Computed values

[HSE06] IrF3 (R-3c), (11-20) surface, 7.4 Å film: calculated Eg (direct) = 2.010 eV
[HSE06] Mg3Pb4Se7(100) surface (C2/m), thickness t = 8.3 Å: calculated Eg (direct) = 1.404 eV
[BEEF-vdW] YInSe3 (P21/m): calculated Eg (direct) = 1.408 eV
[HSE12s] Cu2HgGeSSe3 (Cm), (010) surface, 8.0 Å film: calculated Eg (direct) = 2.038 eV
[PBEsol] KTlCdSnTe4(010) surface (I222), thickness t = 8.4 Å: calculated Eg (direct) = 1.398 eV
[HSE06] LuAgTe2(100) surface (P-421m), thickness t = 6.9 Å: calculated Eg (direct) = 2.222 eV
[HSE06] HgF2 (Fm-3m), (110) surface, 15.7 Å film: calculated Eg (direct) = 2.817 eV
[HISS] InAlBSb3(010) surface (Imm2), thickness t = 4.2 Å: calculated Eg (direct) = 1.247 eV
[HISS] Hf3SnS8 (P2/m): calculated Eg (direct) = 2.484 eV, hole effective mass mh* harmonically averaged over directions = 0.979 mₑ
[PBEsol+D3] Cs2LaAgI6(10-10) surface (P-3m1), thickness t = 14.5 Å: calculated Eg (direct) = 2.583 eV
[HSE06] MgCdSeTe(010) surface (Cc), thickness t = 4.4 Å: calculated Eg (direct) = 3.331 eV
[HSE03] Ca4O3F2 (C2/m), (110) surface, 12.6 Å film: calculated Eg (direct) = 3.187 eV
[HSE06] AgBS2, (100) slab, around 13 Å in thickness, indices relative to the ordered structure's axes: calculated Eg (direct) = 2.414 eV
[HSE06] BaScCuTe3(001) surface (P21/m), thickness t = 9.2 Å: calculated Eg (direct) = 1.589 eV
[optB88-vdW] PdSeO3 (palladium selenite) (C2/m), isolated sheet, 2-layer: calculated Eg (direct) = 0.335 eV
[PBEsol+D3(BJ)] Bi2Se2Te (R3m), isolated sheet, 1-layer: calculated Eg (direct) = 1.176 eV [experimental value: bulk Bi2Se2Te (alloy, R-3m): band gap 0.25 eV (ARPES at 10-80 K)]